Task: estimate the r2SCAN+D3(BJ) result for Nb3ReS4Se4 in No. 156.
Answer: density of electronic states g(E) within roughly 0.4 eV on either side of the Fermi level 0.639 states/eV per atom

Task: estimate the PBE+D3(BJ) result for FeSe2 in No. 194.
Answer: incompressibility 49 GPa
In the lab, FeSe2 (marcasite-type orthorhombic, Pnnm) shows a bulk modulus of 114.1 GPa (single crystal, 300 K, single-crystal X-ray microdiffraction in diamond anvil cell).